Formula, Symmetry, System, Method, Remark, Result, experiment
InScN₂, R3m, "-1.5% biaxial strain in the (0001) plane, other dimensions held", rSCAN, -, theoretical minimum direct band gap 1.772 eV, -
WZr₄, I4/m, -, DFT (PBEsol), without LO-TO splitting, ω_max(Γ) 191 cm^-1, -
PdNi₂Ti₃Ge₃, Amm2, -, HSEsol, -, theoretical bandgap energy 0.00 eV, -
V5Cu, Cmmm, -, PET-OMAD-S (machine-learned potential), -, ΔEf 0.05 eV/atom, -
RbMgInCl6, P312, -, PET-OMAD-S (machine-learned potential), -, B0 16 GPa, -
Ga₄CuNi₂, I4/mmm, -, SevenNet-l3i5 (machine-learned potential), -, softest optical mode frequency at q = 0 (negative if unstable) 23.01 cm^-1, -
GeC, P-6m2, -1% biaxial strain in the (0001) plane, DFT (r2SCAN), -, lattice parameter a 3.188 Å; unit-cell edge length c 10.84 Å; density 5.892 g/cm³; mean nearest-neighbor separation 1.877 Å; minimum first-shell distance around C 1.609 Å; maximum first-shell bond length around carbon 1.971 Å, -
CoPd3, Pm-3m, -, r²SCAN+SOC, -, magnetic moment 0.82 μ_B/atom, CoPd3 (phase not stated): saturation moment per atom = 0.84 μB
orthorhombic BaSi₂, -, -1.6% biaxial strain in the (010) plane, DFT (r2SCAN), -, atomic volume 28.9 Å³/atom, unstrained BaSi2 (Pnma): volume = 29.03 Å³/atom (diffraction)
In6P3BiSb2, P3m1, -, PET-OMat-S (machine-learned potential), without LO-TO splitting, ω_max(Γ) 291 cm^-1, -
Hg₂ZnCdSe₃Te, Cm, -, DFT (PBEsol), -, GH 15.65 GPa; Young's modulus E in the Hill approximation 42.47 GPa; maximum zone-centre vibrational frequency of the computational cell 191.5 cm^-1; ΔE_mix vs. Cm CdZn₃Se₃Te and Cm CdHg₃Se₃Te 9.106 meV/atom; isotropic Poisson ratio (VRH) 0.357; longitudinal sound velocity vl (polycrystalline) 3.192 km s⁻¹, -
SnCu₂Ag₂, I4mm, -, DFT (PBEsol), doubtful: it relaxed to a cell whose proportions differ from the given one's by over 8%, ΔEf 0.10 eV/atom, -
Cu₃Ag₂Ir, P2/m, -, SevenNet-l3i5 (machine-learned potential), -, B0 141 GPa, -
ε-TaN, P-62m, at 6 GPa, vdW-DF3-opt2, -, atomic volume 11.2 Å³/atom, TaN (P-62m) at ambient pressure: volume = 11.34 Å³/atom (diffraction)
RbICl2, P63/mmc, -, r²SCAN+SOC, -, atomic volume 47.1 Å³/atom, -
Al3InP4, Cm, -, DFT (PBEsol), -, atomic volume 21.5 Å³/atom, -
SnCdCu₂S₂Te₂, C2, -, MACE-MPA-0 (machine-learned potential), -, GH 16.52 GPa; Young's modulus E in the Hill approximation 44.33 GPa; maximum zone-centre vibrational frequency of the computational cell 273.8 cm^-1; isotropic Poisson ratio (VRH) 0.341; longitudinal sound velocity vl (polycrystalline) 3.568 km s⁻¹; S-wave velocity of the polycrystalline material 1.752 km s⁻¹, -
TaW4Ru, P-3m1, -, DFT (PBEsol), -, intrinsic resistivity at 300 K 38.6 μΩ·cm, -
YScCTe, P63mc, -, DFT (r2SCAN), doubtful, intrinsic resistivity at 300 K 93.4 μΩ·cm, -
CdZnSn2O6, R3, -, HISS, -, theoretical bandgap energy 4.30 eV, -
TaCdN₂, I4₁/amd, -, TM, -, atomic volume 11.9 Å³/atom, -
monoclinic NbInO₄, -, -, HSE06+BSE, -, EB of the lowest-lying direct exciton 0.540 eV; lowest dipole-allowed exciton energy 4.463 eV; index of refraction at 589 nm (excitons included) 2.316, -
HgPbS₂, Pmc2₁, on the lattice of CdHgS2, DFT (PBEsol), -, softest optical mode frequency at q = 0 (negative if unstable) -26.06 cm^-1, -
Co, Pm-3n, -, PET-OMat-S (machine-learned potential), without LO-TO splitting, ω_max(Γ) 366 cm^-1, -
BVO4, I-4, -, LDA+U, -, softest optical mode frequency at q = 0 (negative if unstable) 123.4 cm^-1, -
Ge7Si9, P3m1, -, DFT (r2SCAN), -, theoretical bandgap energy 0.48 eV, -
AlGa₅P₄Sb₂, Pmm2, -, MACE-MPA-0 (machine-learned potential), -, atomic volume 23.4 Å³/atom, -
AuAgS, P2₁/m, +1% biaxial strain in the (100) plane, rVV10, -, "strain energy Es 0.881 meV/atom; average in-plane normal stress (+ tensile, − compressive) 0.592 GPa", -
Bi₂Cu₂LaBa, P-3m1, -, SevenNet-0 (machine-learned potential), -, B0 45 GPa, -
TiS2, P42/mnm, at 4 GPa, DFT (r2SCAN), -, atomic volume 18.8 Å³/atom, TiS2 (C2/m) at ambient pressure: volume = 39.12 Å³/atom (diffraction)
NiLa3O, Pm-3m, -, hybrid DFT (HSE06), -, ΔEf -1.00 eV/atom, -
AlMoNbTi, P4mm, +1.8% shear strain between [001] and [110], DFT (r2SCAN), without LO-TO splitting, ω_max(Γ) 317 cm^-1, -